C5H5ClNO4Re (P21/c): theory against experiment

Volume
- calculated, r2SCAN+rVV10: 11.88 Å³/atom
- lab: 12.49 Å³/atom (170 K, diffraction)